Zn10Ni3O16 (C2/m) by r2SCAN+U => shear elastic modulus 64 GPa, E 168 GPa
Pd7Te3 (C2/m) by DFT-r2SCAN => ΔH_f -0.21 eV/atom
ZrRhSn (Cm) by DFT-r2SCAN => total magnetic moment per atom 0.00 μB per atom
TbInF4 (Cm) by DFT-r2SCAN (remark: 4f moments left out) => total magnetic moment per atom 0.00 μB per atom
CdGaAsSe (R3m) by r2SCAN+rVV10 => bulk modulus K 63 GPa
DyAlB4(201) (Cmmm) by DFT-r2SCAN => γ_surf 2.11 J/m²
Al9O12(NO2)F2 (P-1), element: N by the Bethe-Salpeter equation for an X-ray absorption spectrum (on r2SCAN's bands) => BSE absorption cross-section at the first N K-edge peak 7.55 Mb
ScAuSi(111) (F-43m) by DFT-r2SCAN (remark: may be polar) => γ_surf 1.03 J/m²
La2ZnO4(101) (Pnma) by DFT-r2SCAN => γ_surf 0.70 J/m²
stolzite (lead(II) tungstate) by r2SCAN+U => ΔH_f -2.02 eV/atom [experiment: formation enthalpy -1121 kJ/mol (298 K, Kubaschewski's thermochemical tables)]
Mn3SnGe2 (P6/mmm) by DFT-r2SCAN => mass density 6.94 g/cm3, E_compound − E_competing phases 82 meV per atom, cohesion energy 3.52 eV/atom, total density of states (TDOS) at E_F 0.44 per eV per atom
Ge2ON2 (P63/m) by DFT-r2SCAN => bulk modulus K 95 GPa
TmAgSe2 (P-3m1) by DFT-r2SCAN => bulk modulus K 64 GPa
Y2GeO5 (C2/m), temperature: 300 by Boltzmann equation in PET-MAD, on a structure that the potential relaxed and DFT didn't => Tr(κ_L)/3 at 300 K (BTE, ML interatomic potential) 13.31 W m⁻¹ K⁻¹, highest principal lattice thermal conductivity at 300 K from the Peierls–Boltzmann equation with a machine-learned force field 15.45 W m⁻¹ K⁻¹, phonon thermal conductivity κ_ph in the direction where it is lowest, from the Boltzmann equation with an ML potential at 300 K 9.63 W m⁻¹ K⁻¹, κ_L anisotropy (max/min) at 300 K from the phonon BTE with an ML potential 1.60, average isotopically pure lattice thermal conductivity at 300 K (BTE, machine-learning potential) 13.38 W m⁻¹ K⁻¹, average phonon linewidth-to-frequency ratio at 300 K from the Boltzmann transport equation with a machine-learned interatomic potential 1.55 %
Ra2BiO4 (I4/mmm) by DFT-r2SCAN => ΔH_f -2.13 eV/atom
ScNbB4 (Immm) by DFT-r2SCAN => ΔH_f -0.96 eV/atom
SnBNSe (P21) by DFT-HSE06 => calculated energy band gap 1.87 eV
Sr3SiO5 (P4/ncc) by DFT-r2SCAN => average volume per atom 14.5 Å³/atom [experiment: volume 14.44 Å³/atom (diffraction)]
PbCdSiS4 (Pnma) by r2SCAN+rVV10 => mass density 4.68 g/cm3, E_compound − E_competing phases 13 meV per atom, cohesion energy 3.84 eV/atom
CaSn3S4 (R-3m) by DFT-r2SCAN => mass density 4.44 g/cm3, E_compound − E_competing phases 99 meV per atom, cohesion energy 3.82 eV/atom
Li3Mn4Co5Sb4 (P-43m) by DFT-r2SCAN => mass density 7.77 g/cm3, E_compound − E_competing phases 162 meV per atom, cohesion energy 3.39 eV/atom, total density of states (TDOS) at E_F 0.37 per eV per atom
LiWAs (F-43m) by r2SCAN+rVV10 => total magnetic moment per atom 0.46 μB per atom
Ti3TcO (P4/mmm) by DFT-r2SCAN => mass density 6.43 g/cm3, E_compound − E_competing phases -17 meV per atom, cohesion energy 6.05 eV/atom, total density of states (TDOS) at E_F 0.52 per eV per atom
MnRuSn (F-43m) by DFT-r2SCAN => average volume per atom 19.0 Å³/atom